DFT results

Within PET-OMat-S+D3(BJ) (machine-learned potential), Cs2UO2Cl4 (space group C2/m) (+3% biaxial strain in the (010) plane) is found to have a volume per atom of 30 Å3/atom. When unstrained Cs2UO2Cl4 (C2/m) is measured, the volume is 28.39 Å³/atom (20 K, diffraction).